Computed values

hybrid DFT (HSE06) predicts that cubic Al2 O5 Sr3 Te1 (space group P2₁3, #198) has a computed Eg of 3.4 eV. hybrid DFT (HSE06) predicts that Li2ZnS2 (space group P-4m2) has a computed Eg of 3.9 eV. DFT (r2SCAN) gives AgSbP2S6 (space group R-3) a computed Eg of 1.8 eV. hybrid DFT (HSE06) gives SrMn2Sb2 (space group P-3m1) a computed Eg of 0.9 eV. DFT (r2SCAN) gives NaClO3 (space group R3m) a computed Eg of 5.3 eV. G0W0 with spin-orbit coupling predicts that orthorhombic Ba1 Ca1 O6 Ti2 (space group Pmc2₁, #26) has a computed Eg of 4.1 eV. DD-r²SCANH with spin-orbit coupling gives orthorhombic H1 In1 O2 (space group Pmn2₁, #31) a computed Eg of 4.6 eV. As measured, it has an optical gap of 3.7 eV (at an unstated temperature, by diffuse reflectance, on a powder). hybrid DFT (HSE06) predicts that monoclinic Cl1 Ge1 I2 Tl1 (space group Pc, #7) has a computed Eg of 1.5 eV. DFT (r2SCAN) predicts that ThS (space group Fm-3m) has a computed Eg of 0.0 eV. Measurements on it find a band gap of 0 eV (a metal, no gap). DFT (r2SCAN) gives MgPd6PbB (space group F-43m) a computed Eg of 0.0 eV. r²SCAN+rVV10 predicts that Ba2YPO6 (space group Fm-3m) has a computed Eg of 5.0 eV. hybrid DFT (HSE06) gives InSeBr (space group R3m) a computed Eg of 2.6 eV. DFT (r2SCAN) predicts that tetragonal Cu2 Li1 S4 V1 (space group P4̄2m, #111) has a computed Eg of 1.1 eV. hybrid DFT (HSE06) predicts that Be(OH)F (space group Pna21) has a computed Eg of 9.0 eV. hybrid DFT (HSE06) predicts that trigonal As2 Ga2 K2 O7 (space group P3̄1c, #163) has a computed Eg of 5.3 eV. hybrid DFT (HSE06) predicts that tetragonal Ag1 Au1 Cl4 (space group I4̄, #82) has a computed Eg of 2.0 eV.